First-principles data

IrPt2Ni5Si8 in Pm, (001)-plane biaxial strain: +2.4% / GGA-PBEsol / mean atomic volume: 13.3 Å^3/atom
B1 TiC / GGA-PBE / mean atomic volume: 10.2 Å^3/atom; vs experiment: volume = 10.13 Å³/atom (diffraction)
In2Al3PAs4 in Cm / MACE-MPA-0 (machine-learned potential) / mean atomic volume: 25.0 Å^3/atom
RuCu3 in Fm-3m / DFT-LDA / mean atomic volume: 11.7 Å^3/atom
cuprite Cu2O, (110)-plane biaxial strain: +1.2% / r²SCAN / mean atomic volume: 12.9 Å^3/atom; vs experiment: unstrained Cu2O (Pn-3m): volume = 12.96 Å³/atom (diffraction)
Sr3Hf2SnO9 in P4/mmm, at 2.5 GPa / PET-OMat-S+D3(BJ) (machine-learned potential) / mean atomic volume: 13.6 Å^3/atom
NbRu2Al in Fm-3m / PW91 / mean atomic volume: 14.8 Å^3/atom; vs experiment: volume = 14.43 Å³/atom (diffraction)
TiTa3C4 in Pmmm / GGA-PBE / mean atomic volume: 11.0 Å^3/atom
Co2In3Si in Fd-3m / GGA-PBE / mean atomic volume: 16.2 Å^3/atom
TlFeInO3 in Pnma / PBE+U / mean atomic volume: 17.7 Å^3/atom
SnSc2Te4 in I-4m2, at 4 GPa / DFT-LDA / mean atomic volume: 27.3 Å^3/atom
Fe2Au7Cu19 in P4mm / GGA-PBE / mean atomic volume: 13.5 Å^3/atom
Ga4AlNAs4 in I-4m2 / GGA-PBEsol / mean atomic volume: 20.0 Å^3/atom
Bi3TiAl2O9 in P4/mmm / vdW-DF-C09 / mean atomic volume: 11.3 Å^3/atom
Ta4WN4Cl4 in P3m1, at 2 GPa / vdW-DF-cx / mean atomic volume: 16.0 Å^3/atom
ZrZnP in P-62m / GGA-PBE / mean atomic volume: 16.2 Å^3/atom